PET-OMat-S (machine-learned potential) predicts that La₂RhGe (space group #38) (remark: without LO-TO splitting) has a highest-frequency Γ mode without LO–TO splitting of 160 cm-1.
DFT (LDA) predicts that Pb3O4 (space group Pbam) (+0.75% biaxial strain in the (100) plane) has an average volume per atom of 16 Å³ per atom. Experimentally, unstrained Pb3O4 (P42/mbc) has a volume of 18.20 Å³/atom (293 K, diffraction).
EAM (force field) gives Pd2PtAg (space group P4/mmm) a G_H of 50.44 GPa, a Young's modulus E in the Hill approximation of 137.2 GPa, an elastic constant C11 of 266.4 GPa, an elastic constant C12 of 107.8 GPa, an elastic constant C13 of 137.5 GPa and an elastic constant C33 of 187.3 GPa.
PET-OMat-S (machine-learned potential) gives Ca₃FeCu₂O₆ (space group #12) a G_H of 60.60 GPa, a Young's modulus E in the Hill approximation of 154.1 GPa, a highest Gamma-point phonon wavenumber of the calculated cell of 581.0 cm-1, an energy relative to the composition-weighted average of CaCuO₂ and CaFeO₂ in their P4/mmm forms of -2.497 meV per atom, a VRH Poisson's ratio of 0.271 and a v_L (polycrystal) of 6.529 km s⁻¹.
DFT (PBEsol) gives Ga₄N₃As (space group #156) (uniaxial strain ε = +1.5% along [1-100]) a lowest q = 0 optical phonon frequency ν_opt (minus sign if imaginary) of 50.59 cm-1.
DFT (PBEsol) gives Cu₂HgSiSTe₃ (space group #8) a formation energy from the elements of -0.2 eV/atom.
hybrid DFT (HSE06) predicts that L12 TaIr3 (space group Pm-3m) (remark: without LO-TO splitting) has a highest-frequency Γ mode without LO–TO splitting of 188 cm-1.
BEEF-vdW predicts that indium(I) selenide (space group #164) has a density of electronic states g(E) within roughly 0.2 eV on either side of the Fermi level of 0.179 states/eV per atom and a mean magnitude of the group velocity on the Fermi surface of 5.711 10⁵ m/s.